CdGeLi₂S₂Se₂ in C2 by PBEsol => CBM effective mass 0.20 mₑ
CaCu2In in Pmma by AM05 (remark: doubtful: it includes the strain energy of another functional's geometry) => formation energy from the elements -0.21 eV atom⁻¹
MgGa2SeS2Te in P1 by rMS-RPBEl => volume per atom 26.6 Å^3/atom
ordered SrSe₀.₄S₀.₄Te₀.₂ in Cm by BEEF-vdW => volume per atom 31.8 Å^3/atom
BiGaPTl in Cc by PBEsol+D3(BJ) (remark: doubtful: it includes the strain energy of another functional's geometry) => formation energy from the elements 0.11 eV atom⁻¹
Al4AsS3 in I4/mmm by HSEsol => lowest ω_opt(Γ) (< 0 if imaginary) 87.62 1/cm
kesterite Ag₂SnTe₄Zn by SevenNet-l3i5 (machine-learned potential) => volume per atom 33.1 Å^3/atom
AgCu₄Sr in F4̄3m by PET-MAD-S 1.6 (machine-learned potential) (remark: without LO-TO splitting) => highest Γ-point phonon frequency 211 1/cm
F₂OSe₂Sr₂Zn₂ in I4/mmm, lattice fixed to that of Ba₂Zn₂OSe₂F₂ by WC => theoretical minimum vertical band gap 2.052 eV
CsF₆TlZr in P312 by r2SCAN => volume per atom 23.8 Å^3/atom
AlF₆LiRb₂ in P3̄m1 by HSE06 => theoretical minimum vertical band gap 9.125 eV
B₈NbV in C2/m, pressure: 3 GPa by r2SCAN => volume per atom 8.4 Å^3/atom
BrK₂ORb in P4/mmm by PBEsol => volumetric mass density 2.940 g/cm³, mean nearest-neighbour (NN) spacing 2.831 Å, a-axis lattice constant 5.173 Å, c 5.478 Å, mean distance between the rubidium site and the 2 closest atoms 2.739 Å
Al₄CoPt₃ in R3, pressure: 6 GPa by LDA => electronic DOS in a window of about ±0.2 eV centered on the Fermi energy 0.589 states/eV per atom
Cs2Ta2TeSSe4 in P1 by r2SCAN0 => volume per atom 32.3 Å^3/atom
BaF₆Ti in R3̄m, uniaxial strain ∥ [112̄0]: -1.2% by B3PW91 => theoretical minimum vertical band gap 6.960 eV
ordered AgGaSe₀.₅S₀.₅Te in C2, under biaxial strain of +0.5% in the (001) plane by LDA => volume per atom 25.3 Å^3/atom
Al₂CaTe₄ in I422 by BEEF-vdW => formation energy from the elements -0.77 eV atom⁻¹
Sc3VP4 in P3m1 by PBEsol => B0 118 GPa
Cd₂Hg₂PbSe₅ in I4̄m2 by SCAN0 => theoretical minimum vertical band gap 1.377 eV
CsScCdBr6 in P312 by evGW0@r2SCAN => theoretical minimum vertical band gap 6.310 eV
CdPb4S2Se3 in Imm2 by r2SCAN (remark: doubtful) => harmonic mean of the directional hole effective masses 0.730 mₑ
NTi by SCAN => volume per atom 9.5 Å^3/atom [measured: volume = 9.51 Å³/atom (diffraction)]
inverse Heusler CoFe₂Si, under biaxial strain of -0.75% in the (001) plane by SCAN+rVV10 => magnetic moment 1.25 μB per atom [measured: unstrained CoFe2Si (F-43m): saturation moment per atom = 1.22 μB (polycrystal, 5 K, SQUID magnetometry at 5 T)]
MgPbS₄SnZn in P2/m by r2SCAN => a-axis lattice constant 6.724 Å, b-axis length 3.870 Å, c 6.887 Å, volumetric mass density 5.332 g/cm³, mean nearest-neighbour (NN) spacing 2.688 Å, β angle of the conventional unit cell 109.1 degrees
I₄MnRb₂ in I4/mmm, under biaxial strain of -2.25% in the (001) plane by rMS-RPBEl => theoretical electronic band gap 2.52 eV
In₂Ni in I4/mcm by PBEsol => volume per atom 18.1 Å^3/atom
N₂SrZr in R3̄m by HSE03 => theoretical electronic band gap 0.98 eV
Be₃MgSeTe₃ in R3m, uniaxial strain ∥ [0001]: -2.4% by r2SCAN+rVV10+SOC => theoretical electronic band gap 1.71 eV
BaBi₂O₆Zr in R3̄, pressure: 4.5 GPa by HSE06 => theoretical minimum vertical band gap 3.910 eV
ordered SnSe₀.₅S₁.₅ in C2 by HSE12s => theoretical electronic band gap 2.76 eV
MoTiV₂ in Immm by r2SCAN => electronic DOS in a window of about ±0.4 eV centered on the Fermi energy 1.573 states/eV per atom, highest Γ-point phonon frequency of the simulation cell 256.5 1/cm